Calculated properties

## TiSrO3 [P2_1/m], (100) face, 16.1 Å thick film
HSE results
calculated band-gap energy: 4.86 eV
measured: bulk TiSrO3 (cubic perovskite): band gap = 3.25 eV (indirect)

## RhAsP [P2_1]
rev-vdW-DF2 results
calculated band-gap energy: 0.48 eV

## Co2YP2 [P4/nmm], (100) face, 7.7 Å thick film
r²SCAN results
calculated band-gap energy: 0.00 eV

## MnFe4Ni5 [P4/m]
HSE results
calculated band-gap energy: 0.00 eV

## Ti2Eu2O5 [P4/mmm]
HSE results
calculated band-gap energy: 0.00 eV

## Zn2Sr [P6_3/mmc]
HSE12s results
calculated band-gap energy: 0.00 eV

## CrLaCl5F [I4mm]
HSE results
calculated band-gap energy: 3.33 eV

## Ti3Sn [Cmcm], (010) surface, 5.2 Å film
HSEsol results
calculated band-gap energy: 0.00 eV

## CaO3 [Aea2]
optB88-vdW results
calculated band-gap energy: 2.49 eV

## NbTe3 [P2_1/m]
r2SCAN+D3(BJ) results
calculated band-gap energy: 0.00 eV

## Rh3Zn2Al [Cmmm], (010) surface, 12.6 Å film
HSE results
calculated band-gap energy: 0.00 eV

## Sn2Nb2Te3S3Se2 [Cm]
HSE results
calculated band-gap energy: 0.00 eV

## Si2Se [P2_1/m]
LDA results
calculated band-gap energy: 0.00 eV

## CrSc2H6 [Fm-3m]
r2SCAN+rVV10 results
calculated band-gap energy: 0.76 eV

## Ag2ZnTiSe4 [C2]
r²SCAN results
calculated band-gap energy: 1.08 eV

## hcp Co, (0001) face, 9.9 Å thick film
HSE results
calculated band-gap energy: 0.00 eV
measured: bulk Co (P63/mmc): band gap = 0 eV (a metal, no gap)

## AgCu9 [C2/m], (100) surface, 4.0 Å film
GGA-PBEsol results
calculated band-gap energy: 0.00 eV

## GaCd2CuTe4 [I-42m]
HSE12s results
calculated band-gap energy: 1.44 eV

## Au2MgCa [R-3m], (11-20) face, 4.7 Å thick film
r2SCAN+SOC results
calculated band-gap energy: 0.00 eV

## AgNbHf [P4/nmm]
HSEsol+SOC results
calculated band-gap energy: 0.00 eV

## NbTiS4 [P2/m]
HSE06+D3(BJ) results
calculated band-gap energy: 0.00 eV

## Cd3HgS4 [Pmn21], (110) surface, 10.8 Å film
r²SCAN results
calculated band-gap energy: 1.77 eV

## AlZnPtRu [F-43m], (110) face, 12.7 Å thick film
r²SCAN results
calculated band-gap energy: 0.00 eV

## Zn3Ca2Sr [P4/mmm], (110) face, 7.8 Å thick film
r²SCAN results
calculated band-gap energy: 0.00 eV

## Bi2SSeI2 [Pm], sheet, 3 layers
HSE06+D3 results
calculated band-gap energy: 1.94 eV

## PdRh2 [P-3m1], (0001) face, 19.8 Å thick film
HSE results
calculated band-gap energy: 0.00 eV

## Al3NiNb2 [P6_3/mmc], (10-10) face, 4.4 Å thick film
HSE results
calculated band-gap energy: 0.00 eV

## YAgS2 [P3m1], (11-20) surface, 6.0 Å film
r2SCAN+D3(BJ)-ATM results
calculated band-gap energy: 2.20 eV

## ZnTiZr4 [Cmmm]
HSE results
calculated band-gap energy: 0.00 eV

## In5As2Sb3 [R-3m]
HSE results
calculated band-gap energy: 0.00 eV
measured: InAs0.4Sb0.6 (alloy, F-43m): optical gap = 0.1 eV (298 K, approximate composition of gap minimum; may be raised by Moss-Burstein shift, optical absorption)

## AlZn2SrSi [I4mm], (100) face, 4.2 Å thick film
HSE12s results
calculated band-gap energy: 0.00 eV

## Zr6SnBi2 [P-62m], (10-10) surface, 13.3 Å film
HSE results
calculated band-gap energy: 0.00 eV